Calculated properties

Crystal	Symmetry	System	experimental value	Theory	Remark	Result
MgCr<sub>5</sub>Se<sub>8</sub>	F-43m	-	-	r2SCAN	without LO-TO splitting	highest optical phonon frequency at Γ 296 cm-1
V<sub>4</sub>Co<sub>5</sub>Sb<sub>5</sub>	I-4	at 300 K	-	r2SCAN	-	third-order force as a percentage of the second-order force for classical thermal displacements 13; percent of heat-carrying phonon scattering due to four-phonon processes 3; tunnelling contribution as a percentage of thermal conductivity 1
BiAsO<sub>4</sub>	I4<sub>1</sub>/a	valence-band holes	-	HSE06+SOC	-	thermoelectric power (TEP) at 600 K with doping of 1e+18 per cubic centimetre 727 μV K⁻¹; thermoelectric power (TEP) at 600 K with doping of 1e+19 per cubic centimetre 528 μV K⁻¹; thermoelectric power (TEP) at 600 K with doping of 1e+20 per cubic centimetre 332 μV K⁻¹; thermoelectric power (TEP) at 600 K with doping of 1e+21 per cubic centimetre 149 μV K⁻¹
Fe<sub>2</sub>(HPO<sub>3</sub>)<sub>3</sub>	P6<sub>3</sub>/m	-	-	r2SCAN+U	without LO-TO splitting	highest optical phonon frequency at Γ 2519 cm-1
Sr<sub>3</sub>Ga<sub>3</sub>Ge<sub>2</sub>SbO<sub>14</sub>	P321	-	-	r2SCAN	-	centroid of the Sr-projected phonon DOS 131 cm-1; centroid of the Ga-projected phonon DOS 249 cm-1; centroid of the Ge-projected phonon DOS 301 cm-1; centroid of the Sb-projected phonon DOS 242 cm-1; centroid of the O-projected phonon DOS 458 cm-1
UNi<sub>4</sub>In	F-43m	-	-	r2SCAN	-	V/N 14 Å³ per atom
langasite-type Sr<sub>3</sub>Fe<sub>3</sub>TaSi<sub>2</sub>O<sub>14</sub>	-	at 300 K	-	r2SCAN+U	-	lattice thermal conductivity along the a axis within a single 100 nm grain 1.1 W m-1 K-1; lattice thermal conductivity along the b axis within a single 100 nm grain 1.1 W m-1 K-1; lattice thermal conductivity κ<sub>L</sub> of an individual 100 nm crystallite along the c axis 1.6 W m-1 K-1
AgGaO<sub>2</sub>	I-42d	-	AgGaO2 (3-layer polytype, R-3m): highest zone-centre phonon 674 cm⁻¹ (powder, Raman)	r2SCAN	without LO-TO splitting	highest optical phonon frequency at Γ 751 cm-1
La<sub>2</sub>Al<sub>2</sub>GeS<sub>8</sub>	Cmc2<sub>1</sub>	-	-	r2SCAN	-	u<sub>rms</sub>(Ge) along a at 298 K 0.083 angstrom; rms displacement of Ge along the b axis at 298 K 0.086 angstrom; Ge c-axis RMS displacement at 298 K 0.104 angstrom; u<sub>rms</sub>(S) along a at 298 K 0.095 angstrom; rms displacement of S along the b axis at 298 K 0.102 angstrom; S c-axis RMS displacement at 298 K 0.111 angstrom
Sc2Te3	Immm	at 300 K	-	r2SCAN+rVV10	-	κ<sub>lat</sub> 5.3 W m-1 K-1; monoisotopic lattice thermal conductivity 5.4 W m-1 K-1; lattice thermal conductivity κ<sub>L</sub> for 100 nm grains 3.3 W m-1 K-1; lattice heat diffusivity 4.0 mm²/s; constant-volume heat capacity 1.33 MJ/(m³ K); specific-heat-weighted anharmonic phonon linewidth in percent of frequency 2.0
Sr<sub>3</sub>MgPtO<sub>6</sub>	R-3c	-	-	r2SCAN	-	centroid of the Sr-projected phonon DOS 149 cm-1; centroid of the Mg-projected phonon DOS 299 cm-1; centroid of the Pt-projected phonon DOS 201 cm-1; centroid of the O-projected phonon DOS 401 cm-1
CaMg<sub>2</sub>S<sub>3</sub>	P-3m1	at 300 K	-	r2SCAN	-	upper cut-off frequency enclosing 50% of the integrated spectral thermal conductivity κ(ω) for 100 nm grains 142 cm-1; upper cut-off frequency enclosing 90% of the integrated spectral thermal conductivity κ(ω) for 100 nm grains 255 cm-1
Zr<sub>3</sub>Pd<sub>4</sub>Bi<sub>4</sub>	I-42m	-	-	r2SCAN	-	isochoric specific heat capacity (298 K) 0.172 J/(g K)
Ru<sub>2</sub>TiGe	Fm-3m	-	-	r2SCAN+SOC	The undoped crystal's own electrons and holes change the coefficient by 10 μV/K or more up to 10¹⁹ per cm³ at 300 K, up to 10¹⁹ at 600 K and up to 10²⁰ at 900 K, and the second set's often at heavier doping and lower temperature too. Those values hang on the gap, and on giving electrons and holes the same relaxation time. HSE06 gives these bands a gap of 0.69 eV	300 K thermoelectric power (TEP) without doping 80 μV K⁻¹; 600 K thermoelectric power (TEP) without doping 75 μV K⁻¹; 900 K thermoelectric power (TEP) without doping 73 μV K⁻¹
CaAl<sub>2</sub>Te<sub>4</sub>	P4/nbm	valence-band holes	-	HSE06+SOC	-	thermoelectric power (TEP) at 300 K with doping of 1e+18 per cubic centimetre 534 μV K⁻¹; thermoelectric power (TEP) at 300 K with doping of 1e+19 per cubic centimetre 337 μV K⁻¹; thermoelectric power (TEP) at 300 K with doping of 1e+20 per cubic centimetre 147 μV K⁻¹; thermoelectric power (TEP) at 300 K with doping of 1e+21 per cubic centimetre 38 μV K⁻¹
CuPtRhS4	Imma	-	-	r2SCAN	-	phonon cut-off frequency ν<sub>max</sub> 389 cm-1; mean phonon frequency 246 cm-1; Debye temperature from the mean phonon frequency 473 K; widest gap in the phonon density of states 28 cm-1; energy of zero-point lattice vibrations 45.8 meV per atom; isochoric specific heat capacity (298 K) 0.313 J/(g K)
Y<sub>3</sub>NiAlS<sub>7</sub>	P6<sub>3</sub>	at 600 K	-	r2SCAN	-	median mean free path of heat carriers 17 nm; v<sub>median</sub> of heat-carrying phonons 2.8 km/s; κ-weighted median phonon relaxation time 4.7 ps
Ca<sub>2</sub>IrAl<sub>3</sub>	P6<sub>3</sub>/mmc	-	-	r2SCAN	-	bulk resistivity at room temperature 42 uOhm cm
Sr<sub>2</sub>VN<sub>3</sub>	C2/c	-	-	r2SCAN+SOC	-	intrinsic charge-carrier density (n<sub>i</sub>, 900 K) 2.6e+15 per cm³
MnSnRuO6	P42nm	-	-	PBEsol+U	signs depend on the cell's orientation	piezoelectric strain tensor component d<sub>15</sub> -1.6 pC/N; piezoelectric strain tensor component d<sub>31</sub> -0.2 pC/N; piezoelectric strain tensor component d<sub>33</sub> -0.2 pC/N
BaSr<sub>3</sub>Ti<sub>4</sub>O<sub>12</sub>	I4mm	valence-band holes	-	HSE06+SOC	-	thermoelectric power (TEP) at 600 K with doping of 1e+18 per cubic centimetre 750 μV K⁻¹; thermoelectric power (TEP) at 600 K with doping of 1e+19 per cubic centimetre 552 μV K⁻¹; thermoelectric power (TEP) at 600 K with doping of 1e+20 per cubic centimetre 357 μV K⁻¹; thermoelectric power (TEP) at 600 K with doping of 1e+21 per cubic centimetre 183 μV K⁻¹
BiRhSe	P2<sub>1</sub>3	-	-	r2SCAN	-	NLO coefficient d<sub>powder</sub> 182 pm/V; largest second-harmonic generation d coefficient for all-parallel polarisations 249 pm/V; refractive index 5.202; nonlinear optical Miller delta δ<sub>M</sub> 0.010 pm/V
PdTiO<sub>4</sub>	Cmmm	at 600 K	-	r2SCAN	-	median mean free path of heat carriers 9.8 nm; v<sub>median</sub> of heat-carrying phonons 4.1 km/s; κ-weighted median phonon relaxation time 2.2 ps
Mg6GeO8	Fm-3m	-	-	r2SCAN	-	electronic part of the relative permittivity (ε<sub>el</sub>) 2.99; lattice contribution to the static dielectric constant 5.71; refractive index 1.73; refractive index anisotropy (Δn) 0.000; optical reflectivity at photon energies below E<sub>g</sub> 0.072; clamped-ion polarisability 14.1 Å³ per formula unit